DFT results

AsSe2 [C2] / r²SCAN+D4 / compression modulus: 17 GPa
AlNa₂O₁₂P₃Sn [Cc, #9] / PBE0 / calculated smallest valence-to-conduction band separation at the same k-point: 6.58 eV / calculated SOC-corrected band gap: 6.58 eV / ρ: 3.42 g/cm3 / decomposition energy ΔE_d (compound minus competing phases): 18 meV/atom
Bi₄Cu₃La₃ [I4̄3d, #220] / r2SCAN / static dielectric constant: 31
Zn4TeSe3 [Pmn21] / r²SCAN+rVV10 / ΔH_f: -0.7 eV/atom
PrP₃O₉·5H₂O [P1̄, #2] / HSE06 (remark: 4f levels left out) / calculated bandgap energy: 7.4 eV
Co₃Sc₂Ta [P3̄m1, #164] / r²SCAN+rVV10 / magnetic moment: 0.4 μ_B/atom
O₃Rb₂Sn₂ [I2₁3, #199] / derived from AMSET without the carriers' screening of phonons (r²SCAN's bands fitted to HSE06's, with spin-orbit coupling), and from the phonons' Boltzmann equation (r²SCAN+rVV10) / peak n-type ZT at 900 K with the lattice thermal conductivity scaled from 300 K: 0.741
Co₄FePr [P6̄m2, #187] / r2SCAN / compression modulus: 135 GPa
B₆CaO₁₈SnSr₆ [R3̄, #148] / HSE06 / volume per atom: 13 Å³/atom
CsInI2 [R-3m] / r²SCAN+rVV10 / ρ: 4.30 g/cm3 / decomposition energy ΔE_d (compound minus competing phases): 73 meV/atom / cohesive energy of the solid: 2.67 eV/atom
Sb₂SnTe₄ [R3̄m, #166] / r2SCAN / compression modulus: 23 GPa [expt.: bulk modulus 31.6 GPa (300 K, high-pressure powder XRD)]
Na3Mn2SbO6 [C2/m] / r²SCAN+U / volume per atom: 12 Å³/atom [expt.: volume 11.72 Å³/atom (298 K, diffraction)]
beta-strontium carbodiimide / r2SCAN / calculated smallest valence-to-conduction band separation at the same k-point: 4.48 eV
O₆Si₂Zr [C2/c, #15] / r2SCAN / ρ: 3.50 g/cm3 / decomposition energy ΔE_d (compound minus competing phases): 58 meV/atom / cohesive energy of the solid: 6.79 eV/atom
scheelite-type potassium tetraoxotechnetate(VII) / HSE06 / magnetic moment: 0.0 μ_B/atom
As₄BeCdSn₂ [I4̄, #82] / HSE06 / calculated smallest valence-to-conduction band separation at the same k-point: 0.79 eV
Sr2Cu(AsO4)2 [C2/m] / r²SCAN+U / ΔH_f: -2.1 eV/atom
PtGe2 [Pnnm] / anisotropic Eliashberg theory in r²SCAN / anisotropic Eliashberg T_c (r2SCAN): 0.6 K
Fe₈O₂₇Sr₁₂ [P1̄, #2] / r²SCAN+U / ΔH_f: -2.4 eV/atom
B₂Ni₃Zn [C2/m, #12] / r²SCAN, with independent particles / k (film, λ = 248 nm): 2.06 / film refractive index at 248 nm: 2.22
La₃OZn [Imma, #74] / r²SCAN+rVV10 / tensile modulus: 68 GPa
Nb2AsO6F [Imma] / HSE06 / calculated bandgap energy: 2.9 eV
Gd₃InO₆ [Ia3̄, #206] / HSE06, on the structure from r²SCAN / high-frequency dielectric constant (HSE06): 3.82
SC16 gallium monoarsenide / G₀W₀@HSE06 with spin-orbit coupling / E_inv (G0W0, negative for inverted bands): -0.02 eV / energy margin of the topological classification (G0W0): 0.02 eV